- Zr3CN2 (space group P-3m1), (10-10) surface plane, 5.6 Å slab: GGA-PBE electron work function 3.58 eV
- RuRh (space group C2/m), (001) surface plane, 16.5 Å slab: r²SCAN electron work function 5.00 eV
- TiTaC2 (space group P4/mmm), (110) surface plane, 11.0 Å slab: r²SCAN electron work function 3.63 eV
- NbMo5, thin film exposing the (100) face, around 8 Å thick, {111} surface in the parent cubic setting, substitutional W on the outermost Mo sites: r2SCAN+SOC electron work function 4.19 eV
- Fe2S3 (space group R-3c), (0001) surface, 11.7 Å film: r²SCAN (remark: doubtful) electron work function 5.14 eV
- TiIrO4 (space group Cmmm), (100) surface plane, 12.7 Å slab: r2SCAN+D3(BJ)-ATM electron work function 5.99 eV
- half-Heusler VFeSb, (110) surface plane, 8.2 Å slab: DFT-LDA electron work function 4.62 eV
- Ti8CN3 (space group Cmmm), (100) surface, 7.0 Å film: r²SCAN electron work function 3.50 eV
- ordered Ta0.5Nb0.5C (space group P4/mmm), (110) surface plane, 4.4 Å slab: GGA-PBEsol electron work function 3.43 eV
- TiSiGe (space group P2/c), (001) surface plane, 12.0 Å slab: r²SCAN electron work function 4.75 eV
- Ta2NbC3 (space group Immm), (010) surface plane, 8.9 Å slab: GGA-PBEsol electron work function 3.61 eV
- TaSe2 (space group P63/mmc), sheet, 4 layers: PBE+D3(BJ) electron work function 5.41 eV [lab value: TaSe2 (P63/mmc): work function = 5.5 eV (film, 4 layers, in-situ ultraviolet photoemission)]
- CuSe2 (space group Pnnm), (010) surface, 18.7 Å film: GGA-PBEsol electron work function 5.12 eV
- WGe2 (space group I4/mmm), (101) surface, 9.3 Å film: GGA-PBE electron work function 4.71 eV
- PdInSn (space group P3m1), (11-20) surface plane, 6.8 Å slab: r²SCAN electron work function 4.32 eV
- manganese monoselenide (MnSe) (space group Fm-3m), (001) surface plane, 12.8 Å slab: GGA-PBE electron work function 3.94 eV
- Nb2TeSSe2, two-dimensional structure: HSE (remark: doubtful: this k-mesh is coarse for a metal) electron work function 4.87 eV
- CoCuSi2 (space group Pmn2_1), (010) surface plane, 5.2 Å slab: GGA-PBEsol electron work function 4.85 eV
- titanium (Ti) (space group Fm-3m), (110) surface plane, 10.0 Å slab: GGA-PBEsol electron work function 3.40 eV [lab value: Ti (P63/mmc): work function = 4.33 eV]
- ThCoGa4 (space group Cmcm), (110) surface plane, 8.0 Å slab: r²SCAN electron work function 3.75 eV
- ordered W0.5Mo0.5Ge2 (space group Cmme), (110) surface plane, 6.1 Å slab: GGA-PBEsol electron work function 4.84 eV
- MoSeTe (space group P21/m), sheet, 1 layer: PBE+D3(BJ) electron work function 4.67 eV
- NiCu2Al (space group R-3m), (11-20) surface plane, 6.5 Å slab: r²SCAN electron work function 4.50 eV
- AuSn2 (space group Pbca), (100) surface plane, 3.5 Å slab: DFT-LDA electron work function 4.54 eV